Experimentally, CuWO4 (P-1) has a volume of 11.02 Å³/atom (diffraction). According to DFT-PBE, copper tungstate (P-1, no. 2) has an average volume per atom of 11.9 Å3/atom.
According to DFT-PBEsol, InAlN2 (P3m1) has a conduction-band effective mass of 0.14 mₑ.
As measured, CuCl2 (C2/m) has a formation enthalpy of -220.1 kJ/mol (298 K). According to PBE+D3, CuCl2 (P4/mmm) (remark: doubtful: it includes the strain energy of another functional's geometry) has a formation energy from the elements of -0.30 eV/atom.
At the DFT-PBEsol level, monoclinic barium bismuthate (C2/m, no. 12) (+2.25% shear strain between [010] and [001]) shows a strain energy Es of 0.902 meV/atom and a σ_shear of 0.811 GPa.
At the DFT-PBE level, Hg2SeTe (R-3m, no. 166) (remark: doubtful: it includes the strain energy of another functional's geometry) shows a formation energy from the elements of -0.02 eV/atom.
According to PBE+D3, MgCd4ZnTe6 (Cm) (remark: doubtful: it includes the strain energy of another functional's geometry) has a formation energy from the elements of -0.48 eV/atom.
According to DFT-PBE, HfZr3O8 (P-4m2) has an average volume per atom of 11.5 Å3/atom.
According to MACE-MPA-0 (machine-learned potential), WVN2 (P4/mmm, no. 123) has an average volume per atom of 9.3 Å3/atom.
When BaTiO3 (P4mm) is measured, the band gap is 3.3 eV (perovskite, approximate). At the WC level, tetragonal perovskite barium titanate shows a calculated energy gap of 1.78 eV.
Experiment gives Sn (α) a band gap of 0.0 eV (0 K, direct). According to optB86b-vdW, Sn (Pm-3m) has a calculated energy gap of 0.00 eV.
According to DFT (r2SCAN), bcc vanadium (at 6 GPa) has a near-Fermi-level density of states (DOS, window half-width ≈ 0.2 eV) of 1.607 states/eV per atom and a Fermi velocity averaged over the Fermi surface of 4.277 10⁵ m/s.
According to DFT-PBE, Ag11CuSn4 (Pm) (-1% biaxial strain in the (001) plane) has an average volume per atom of 18.9 Å3/atom.
At the PET-MAD-S 1.6 (machine-learned potential) level, Bi2Sn2Li3 (C2/m, no. 12) shows a bulk modulus K of 10 GPa.
According to DFT-PBE, a nanosheet of NiBrI (on the lattice of NiClI) (remark: doubtful: so small a gap may close between the k-points) has a calculated energy gap of 0.08 eV.
According to DFT-PBE, Al2LaYO6 (P-3m1, no. 164) (on the lattice of YLuAl2O6) has a conduction-band effective mass of 0.42 mₑ.
At the DFT (r2SCAN) level, GeSiC2 (P-6m2, no. 187) shows a calculated Eg^dir of 0.836 eV.
At the DFT-PBEsol level, tantalum nitride (P-62m, no. 189) (-3% biaxial strain in the (0001) plane) shows a near-Fermi-level density of states (DOS, window half-width ≈ 0.2 eV) of 0.094 states/eV per atom, a strain energy Es of 46.80 meV/atom and an average in-plane normal stress (+ tensile, − compressive) of -22.35 GPa.
At the PET-OMAD-S (machine-learned potential) level, Sn2CSi (P3m1) shows a formation energy from the elements of 0.52 eV/atom.
Experiment gives Mn (phase not stated) a band gap of 0 eV (a metal, no gap). According to LDA (VWN), manganese (Fmmm, no. 69) has a calculated energy gap of 0.00 eV.
At the CHGNet 0.3.0 (machine-learned potential) level, CoCdO2 (P4/mmm, no. 123) (remark: not the ground state; without LO-TO splitting) shows a top zone-centre optical mode of 400 1/cm.
At the DFT-PBEsol level, FeAl3 (Pm-3m, no. 221) (remark: doubtful) shows a near-Fermi-level density of states (DOS, window half-width ≈ 0.2 eV) of 0.767 states/eV per atom and a Fermi velocity averaged over the Fermi surface of 3.631 10⁵ m/s.
According to DFT-PBE, a nanosheet of molybdenum disulfide (-1% uniaxial strain along a shortest lattice vector) (remark: without LO-TO splitting) has a top zone-centre optical mode of 460 1/cm.
At the DFT-PBEsol level, TiSi3C4 (P3m1) (+1.6% biaxial strain in the (0001) plane) shows a lattice strain perpendicular to the (0001) planes of -0.611 %.
According to DFT (r2SCAN), Rb2LiCo3F12 (C2/m) has a net magnetic moment μ of 0.22 Bohr magnetons per atom.
According to DFT-PBEsol, CuAuZr2Hf2 (C2/m, no. 12) (-1.5% biaxial strain in the (010) plane) has a lattice parameter a of 11.51 Å, a lattice constant b of 3.258 Å, a c-axis lattice parameter of 6.325 Å, a ρ of 11.64 g/cm^3, a mean distance to the closest neighbouring atom of 2.852 Å and a minimum first-shell coordination distance d_min of Zr of 2.835 Å.
At the MACE-MPA-0 (machine-learned potential) level, SnCrCu2S4 (I-42m, no. 121) (remark: doubtful: it relaxed to a cell whose proportions differ from the given one's by over 8%) shows a formation energy from the elements of -0.34 eV/atom.
As measured, Li2ZrO3 (C2/c) has a = 5.422, b = 9.022, c = 5.419 Å (neutron powder diffraction, on the paper's own axes) and a density of 4150 kg/m³, or 4.15 g/cm³ (298 K, theoretical density). According to DFT-PBEsol, m-lithium zirconate has a lattice parameter a of 5.332 Å, a lattice constant b of 9.021 Å, a c-axis lattice parameter of 5.366 Å, a ρ of 4.239 g/cm^3, a mean distance to the closest neighbouring atom of 2.077 Å and a ∠(a, c) of the conventional cell of 111.6 °.
According to DFT-PBE, a nanosheet of TiHf2S6 (+0.75% biaxial strain in its plane) has a strain energy Es of 1.265 meV/atom and an average in-plane stress (tensile positive) of 0.724 N/m.
According to DFT (LDA), Al4PAs3 (P3m1) has a formation energy from the elements of -0.49 eV/atom.
At the DFT-PBEsol level, V2TiNbSi4 (Pmmm, no. 47) (-2% biaxial strain in the (010) plane) shows a maximum first-shell bond length around niobium of 2.905 Å and a lattice strain perpendicular to the (010) planes of 2.253 %.
At the DFT-PBE level, Pd3Pt2Mn5 (P2/m, no. 10) (+1.2% biaxial strain in the (010) plane) shows a net magnetic moment μ of 2.22 Bohr magnetons per atom.
According to revPBE, IrNi2Cu2 (R-3m) has a formation energy from the elements of 0.04 eV/atom.